Cs2SnO12H6 (P-3): theory against experiment

Volume
- calculated, r²SCAN+rVV10: 11.71 Å³/atom
- experiment: 12.02 Å³/atom (150 K, diffraction)